{"compound": "PdPt5Cu2", "space_group": "I4/mmm", "method": "PET-OMat-S (machine-learned potential)", "shear modulus (Hill average) [GPa]": 63.20, "Young's modulus (Hill average) [GPa]": 172.2, "highest zone-centre vibration of the computed cell [cm⁻¹]": 227.9, "energy of mixing from Pd3Cu and Pt3Cu in the Pm-3m structure [meV/atom]": -4.424, "Poisson's ratio (Hill average)": 0.362, "longitudinal speed of sound in a polycrystal [km/s]": 4.138}
{"compound": "AlAg₄Ti", "space_group": "Cmmm", "method": "MACE-MPA-0 (machine-learned potential)", "formation energy [eV per atom]": 0.0}
{"compound": "RbHPo", "space_group": "Amm2", "method": "PET-MAD-S 1.6 (machine-learned potential)", "volume [Å³ per atom]": 34}
{"compound": "NaLaOSe", "space_group": "P4/nmm", "system": "at the lattice parameters of LaAgOSe", "method": "HSE06", "theoretical band gap [eV]": 3.8}
{"compound": "PbCd₄S₃Se₂", "space_group": "Imm2", "method": "r2SCAN0", "theoretical smallest direct gap [eV]": 3.343}
{"compound": "Hf2VW", "space_group": "Fm-3m", "method": "PBEsol", "elastic constant C12 [GPa]": 124.6, "elastic constant C44 [GPa]": 51.93, "largest spin moment on one atom [μB]": 1.997, "Poisson's ratio (Hill average)": 0.360, "longitudinal speed of sound in a polycrystal [km/s]": 3.930, "transverse speed of sound in a polycrystal [km/s]": 1.835}
{"compound": "Zn₅Cd₂S₄Se₃", "space_group": "R3m", "method": "r2SCAN", "density [g/cm³]": 4.833, "mean distance to the nearest neighbour [Å]": 2.416, "lattice constant a [Å]": 3.972, "lattice constant c [Å]": 69.17, "mean distance from the Cd site to its 4 nearest neighbours [Å]": 2.539}
{"compound": "AgBaGe", "space_group": "P-6m2", "method": "r2SCAN", "remark": "doubtful: two programs disagree under PBEsol", "resistivity from phonons at 300 K (in the basal plane) [μΩ cm]": 38.86, "resistivity from phonons at 300 K (along c) [μΩ cm]": 292.9, "electron-phonon coupling constant λ": 0.699}
{"compound": "Tl2ZrCl4IBr", "space_group": "Cm", "method": "vdW-DF3-opt1", "volume [Å³ per atom]": 30}
{"compound": "AlCdSiN₃", "space_group": "P2₁", "system": "(100) in-plane biaxial strain of -3%", "method": "HSEsol", "theoretical band gap [eV]": 3.4}
{"compound": "Sr2Pt2Sn", "space_group": "Immm", "method": "OFR2", "density of states within about 0.2 eV of the Fermi level [states/eV per atom]": 0.534}
{"compound": "Nb₃Ta₄", "space_group": "I4/mmm", "method": "MACE-MPA-0 (machine-learned potential)", "volume [Å³ per atom]": 18}
{"compound": "Cr3Si-type Nb₃Sb", "system": "under an applied pressure of 4 GPa", "method": "PBEsol", "volume [Å³ per atom]": 18, "observed": "Nb3Sb (Pm-3n) at ambient pressure: volume 18.24 Å³/atom (diffraction)"}
{"compound": "CdPbSSe", "space_group": "R3m", "method": "LDA", "volume [Å³ per atom]": 23}
{"compound": "Al₂InB₂N₅", "space_group": "Imm2", "method": "PBEsol", "remark": "doubtful", "hole mass (harmonic mean over directions) [m_e]": 0.755}
{"compound": "HfZrO4", "space_group": "P-4m2", "system": "1 + 1 superlattice", "method": "LDA", "theoretical band gap [eV]": 4.2}